First-principles data

PET-MAD-S 1.6 (machine-learned potential) run on NaCl-type SnTe(110) surface, 13.6 Å film finished: specific surface energy = 0.2 J/m2
PBE+D3 run on Cu3SnO4, atomically thin sheet finished: calculated E_gap = 0.0 eV
PBE+D3(BJ) run on trigonal Hf3ZrSe8 (P-3m1, #164), atomically thin sheet, 1 layer finished: ionization potential (IP) = 5.5 eV
LAK run on rhombohedral Ti8C5 (R-3m, #166) finished: DOS near E_F (about ±0.4 eV) = 0.454 states/eV per atom
HSE06 run on MoSTe (P3m1) finished: calculated electronic gap between occupied and empty levels = 0.096 eV
PBEsol run on rhombohedral Ba2N(11-20) surface (R-3m, #166), 5.9 Å film finished: DOS near E_F (about ±0.2 eV) = 0.624 states/eV per atom
SCAN run on hexagonal Os (P63/mmc, #194) finished: DOS near E_F (about ±0.4 eV) = 0.552 states/eV per atom
rev-vdW-DF2 run on orthorhombic TiNbSi4 (Amm2, #38) finished: DOS near E_F (about ±0.2 eV) = 0.413 states/eV per atom
r2SCAN run on orthorhombic LaCeNi5Cu5 (Amm2, #38) finished: DOS near E_F (about ±0.4 eV) = 1.000 states/eV per atom
LDA run on trigonal RuIrCo(11-20) surface (P3m1, #156), 3.9 Å film finished: work function φ = 4.9 eV
HSE06 run on NaAsF6, (001) film, about 8 Å thick (on the ordered crystal's own axes) finished: calculated minimum direct band gap = 7.718 eV
PBEsol run on monoclinic CdZnSe2(010) surface (Cm, #8), 10.3 Å film finished: specific surface energy = 0.3 J/m2
PET-OMat-S (machine-learned potential) run on HfGe2 (Cmcm) finished: atomic volume = 18 Å^3/atom; vs expt.: volume = 18.03 Å³/atom (diffraction)
PBEsol run on monoclinic Mg5Zn2O7 (C2/m, #12), neutral O monovacancy (VO) (next to 4 Mg and 2 Zn), 56-atom cell finished: calculated widest gap in the density of states around E_F = 2.234 eV, calculated electronic gap between occupied and empty levels = 2.234 eV
rSCAN run on rhombohedral CsNbF6(11-20) surface (R-3, #148), 8.0 Å film finished: ionization potential (IP) = 10.1 eV
MACE-MPA-0 (machine-learned potential) run on orthorhombic tridymite (SiO2) (C2221, #20), (110)-oriented surface, 4.4 Å film finished: specific surface energy = 0.6 J/m2; vs expt.: SiO2 (phase not stated): mean surface energy = 0.287 J/m²
PET-OMAD-S (machine-learned potential) run on hexagonal Lu8Te (P-62m, #189), La substitutional on Lu (LaLu) (13-fold site), 1 in 24 finished: substitution energy E_sub = -0.1 eV
HSE06 run on trigonal ScGaN2(11-20) surface (P3m1, #156), 10.1 Å film finished: ionization potential (IP) = 5.0 eV
MEAM (force field) run on Ni(001) surface, 15.8 Å film finished: specific surface energy = 1.9 J/m2; vs expt.: Ni (Fm-3m): mean surface energy = 1.81 J/m² (solid-vapor, at the melting point)
LDA run on tetragonal AlSi2TaO8 (I-4m2, #119), neutral Al antisite on the Si site (AlSi) (site 2 of 2), 24-atom cell finished: calculated widest gap in the density of states around E_F = 4.384 eV, calculated electronic gap between occupied and empty levels = 0.000 eV
GFN1-xTB (tight binding) run on InGa3N4 (P3m1) finished: atomic volume = 14 Å^3/atom
r2SCAN run on tetragonal Ag2InGaSe4(100) surface (I-4, #82), 12.0 Å film finished: mean nearest-neighbour distance = 2.458 Å, geometric slab thickness excluding atomic radii = 12.55 Å, min. internuclear distance = 2.273 Å
PET-MAD-S 1.6 (machine-learned potential) run on SrAl4 (I4/mmm) finished: atomic volume = 22 Å^3/atom
PBEsol run on monoclinic Sr2MgB2S6(100) surface (C2/m, #12), 14.5 Å film finished: mean nearest-neighbour distance = 2.090 Å, geometric slab thickness excluding atomic radii = 14.29 Å, min. internuclear distance = 1.762 Å